When Ba6Ge25 (P4132) is measured, a = 14.563 Å (298 K, XRD). According to LDA, chiral clathrate Ba6Ge25 has a unit-cell parameter a of 14.341 Å. In the lab, Rh3Nb (Pm-3m) shows a = 3.865 Å (L1_2). According to vdW-DF3-opt2, L12 Rh3Nb has a unit-cell parameter a of 3.868 Å. According to r²SCAN, dilead trioxide (space group #14) has a unit-cell parameter a of 7.601 Å, a b of 5.673 Å, a unit-cell parameter c of 7.879 Å and a beta of 113.02 deg. Experiment gives LaB4 (P4/mbm) a = 7.3, c = 4.17 Å (ThB4 type). According to PBE, lanthanum tetraboride (space group #127) has a unit-cell parameter a of 7.311 Å and a unit-cell parameter c of 4.183 Å. Experiment gives Lu5Si3 (P63/mcm) a = 8.2, c = 6.142 Å (diffraction). At the HSE06+D3 level, Lu5Si3 (space group P63/mcm) shows a unit-cell parameter a of 8.117 Å and a unit-cell parameter c of 6.042 Å. In the lab, Pt5Se4 (P21/c) shows a = 6.577, b = 4.61, c = 11.122 Å (X-ray diffraction, on the paper's own axes). At the r2SCAN+rVV10 level, luberoite (Pt5Se4) shows a unit-cell parameter a of 6.602 Å, a b of 4.623 Å, a unit-cell parameter c of 11.162 Å and a beta of 101.55 deg. As measured, Pb5S2I6 (C2/m) has a = 14.338, b = 4.437, c = 14.552 Å (single crystal, single-crystal X-ray diffraction, on the paper's own axes). At the r²SCAN level, Pb5S2I6 (space group #12) shows a unit-cell parameter a of 14.744 Å, a b of 4.488 Å, a unit-cell parameter c of 14.881 Å and a beta of 98.48 deg. At the r2SCANh level, KAg2SbS3 (space group P-1) shows a unit-cell parameter a of 6.797 Å, a b of 9.427 Å, a unit-cell parameter c of 10.999 Å, an α of 91.18 deg, a beta of 92.85 deg and a γ of 90.22 deg. When OsO2 (P42/mnm) is measured, a = 4.51, c = 3.19 Å (tetragonal). At the B3LYP level, OsO2 (space group P42/mnm) shows a unit-cell parameter a of 4.551 Å and a unit-cell parameter c of 3.201 Å. Experiment gives KBO2 (R-3c) a = 12.76, c = 7.34 Å (X-ray diffraction). According to vdW-DF3-opt2, KBO2 (space group R-3c) has a unit-cell parameter a of 12.760 Å and a unit-cell parameter c of 7.106 Å. Experimentally, Cu2Sb (P4/nmm) has a = 3.97, c = 6.07 Å (γ (C38)). At the vdW-DF2 level, dicopper antimonide (space group #129) shows a unit-cell parameter a of 4.220 Å and a unit-cell parameter c of 6.377 Å. As measured, BeTe (F-43m) has a = 5.626 Å (sphalerite, 298 K). At the PBE0 level, B3 beryllium telluride shows a unit-cell parameter a of 5.634 Å.